First-principles data

MS-B86bl predicts that the (001) surface plane of ScHf4N4 (I4/m, tetragonal) (film thickness 9.0 Å) (remark: doubtful: it includes the strain energy of another functional's geometry) has a surface energy of 1.5 J/m2. mBEEF predicts that neutral Va(V) in VMnGa (I4mm, tetragonal) (relative to the pure elements, supercell of 27 atoms) (remark: doubtful: it includes the strain energy of another functional's geometry) has an energy of formation of 1.9 eV. DFT-PBEsol predicts that K2TiF5 (Immm) has an electronic density of states near the Fermi level (within about 0.2 eV) of 0.327 states/eV per atom, a degree of spin polarisation around E_F of 100 %, a Voigt–Reuss–Hill shear modulus of 18.25 GPa, a polycrystalline Young's modulus (Hill) of 47.52 GPa, a maximum local spin moment of 0.760 μ_B and a Poisson's ratio (Voigt–Reuss–Hill average) of 0.302. r2SCAN+rVV10 predicts that Zr(Al) in monoclinic aluminum niobate (1-in-6 replacement) has a calculated max. energy gap near E_F of 3.478 eV and a calculated energy separation between the highest filled and lowest empty states of 0.248 eV. DFT-r2SCAN gives neutral Ta(Ir) in TaIrCo6 (P4/mmm, tetragonal) (32-atom host supercell) an average nearest-neighbor outward relaxation at the defect site of 0.030 Å and a maximum atomic displacement in the host lattice of 0.076 Å. Experiment gives SnSe (orthorhombic (GeS-type, Pnma)) a band gap of 0.99 eV (single crystal, 20 K, x-polarised optical absorption). HSE12 predicts that rocksalt tin monoselenide (remark: doubtful: the k-points may have missed a band edge, or a crossing of bands) has a calculated max. energy gap near E_F of 0.290 eV and a calculated energy separation between the highest filled and lowest empty states of 0.290 eV. BEEF-vdW gives a sheet of H4NI (P4/nmm) (2 layers) an electron affinity of 3.2 eV. DFT-PBEsol gives the (110) surface plane of Fe4Rh5Zn (P4/mmm, tetragonal) (film thickness 8.4 Å) an electronic density of states near the Fermi level (within about 0.2 eV) of 0.738 states/eV per atom, a degree of spin polarisation around E_F of -32.24 % and a maximum local spin moment of 3.231 μ_B. DFT-PBEsol gives Al(Ga) (site 1 of 5) in Ba2CuGa7 (C222, orthorhombic) (1-in-21 replacement) a ΔE_sub of 0.2 eV. DFT-HSE06 gives neutral O(i) in CdZn5SeTe5 (P3m1, trigonal) (relative to the pure elements, supercell of 48 atoms) (remark: doubtful: it includes the strain energy of another functional's geometry) an energy of formation of -0.1 eV. DFT-r2SCAN predicts that neutral H(i) in Zr7TiN8 (P4/mmm, tetragonal) (32-atom host supercell) has an electronic density of states near the Fermi level (within about 0.4 eV) of 0.326 states/eV per atom. DFT-r2SCAN gives a neutral Pt vacancy in Pt2Pd5 (C2/m) (28-atom cell) an average nearest-neighbor outward relaxation at the defect site of -0.046 Å and a maximum atomic displacement in the host lattice of 0.086 Å. OFR2 predicts that LuPd2Si (Pnma, orthorhombic) (remark: doubtful: it includes the strain energy of another functional's geometry) has an E_form of -1.0 eV atom⁻¹. r2SCAN+SOC predicts that Zr2Ta3Ir (P6_3/mmc, hexagonal) has an electronic density of states near the Fermi level (within about 0.4 eV) of 0.677 states/eV per atom. PBEsol+DMFT gives Al(Co) (site 2 of 3) in Fe7Co5Ni2 (P4/mmm, tetragonal) (Al doping level: 20%) a max. long-lived d moment (PM state) of 2.627 μ_B and a maximum instantaneous local moment of a d shell of 2.810 μ_B. DFT-HSE06 predicts that the (100) surface plane of BaAgSn (P4/nmm, tetragonal) (film thickness 12.2 Å) has a calculated energy band gap of 0.0 eV. DFT-PBEsol gives the (11-20) surface plane of VTi3C3N (R3m, rhombohedral) (film thickness 7.5 Å) an electronic density of states near the Fermi level (within about 0.2 eV) of 0.372 states/eV per atom. rev-vdW-DF2 gives Sc8Se6TeS5 (P2/m, monoclinic) an E_form of -1.8 eV atom⁻¹. As measured, SnSSe (alloy, P-3m1) has a band gap of 1.59 eV (nanostructure, diffuse reflectance). HSE06+D3 gives SnSSe (P2/m, monoclinic) a calculated energy band gap of 1.7 eV. r2SCAN+D3(BJ) predicts that a sheet of BiSBr (P21/m) (5 layers) has a valence band maximum below the vacuum level of 6.6 eV. r2SCAN+SOC predicts that Au(Mo) in MoP2 (molybdenum diphosphide) (Cmc2_1, orthorhombic) (1-in-12 replacement) has an electronic density of states near the Fermi level (within about 0.4 eV) of 0.209 states/eV per atom. DFT (LDA) gives the (001) surface plane of Mg6Sn5Bi (Immm, orthorhombic) (film thickness 7.2 Å) (remark: doubtful) an electronic density of states near the Fermi level (within about 0.2 eV) of 0.477 states/eV per atom. DFT-PBEsol gives neutral V(S) (site 1 of 2) in BaLaMn2S5 (P4/mmm, tetragonal) (36-atom host supercell) (remark: not the ground state) an electronic density of states near the Fermi level (within about 0.4 eV) of 0.354 states/eV per atom, a degree of spin polarisation around E_F of -29.23 %, a cell spin magnetic moment of 33.85 μ_B and a maximum local spin moment of 3.695 μ_B. PBEsol+DMFT gives neutral V(Nb) (14-fold site) in Nb6CP2 (C2/m, monoclinic) (27-atom host supercell) a max. long-lived d moment (PM state) of 0.104 μ_B and a maximum instantaneous local moment of a d shell of 1.736 μ_B.